Mg4 Pb1 Se1 Te4 (space group I4/mmm), at 6 GPa by HISS+SOC -> calculated E_g (direct) 0.936 eV
chalcopyrite AgAlTe2, at 4 GPa by PET-MAD-S 1.6+D3(BJ) (machine-learned potential) -> volume per atom 28.1 Å3/atom [measured: AgAlTe2 (I-42d) at ambient pressure: volume = 29.31 Å³/atom (diffraction)]
C4 Ga1 Ta2 Ti1 (space group P2/m) by HSE06 -> calculated band gap 0.00 eV
Ca2 La4 N1 P1 Sn2 (space group I4/mmm) by WC -> volume per atom 28.4 Å3/atom
LiAgGa2Te4 (space group I-4) by HSE06 -> calculated E_g (direct) 1.902 eV
Ba2 O6 Sc1 Ta1 (space group P4/mmm) by PBEsol -> Voigt–Reuss–Hill shear modulus 100.3 GPa, isotropic Young's modulus in the Voigt–Reuss–Hill (VRH) scheme 248.8 GPa, C11 281.9 GPa, C12 95.46 GPa, C13 87.65 GPa
Cd2 Mg1 O3 (space group P-3m1) by r2SCAN -> Voigt–Reuss–Hill shear modulus 67.02 GPa, isotropic Young's modulus in the Voigt–Reuss–Hill (VRH) scheme 175.4 GPa, C11 235.8 GPa, C12 103.9 GPa, C13 106.5 GPa
Li1 Sb3 Si2 (space group Imm2) by SevenNet-l3i5 (machine-learned potential) (remark: without LO-TO splitting) -> highest phonon wavenumber at q = 0 (without LO–TO splitting) 412 cm⁻¹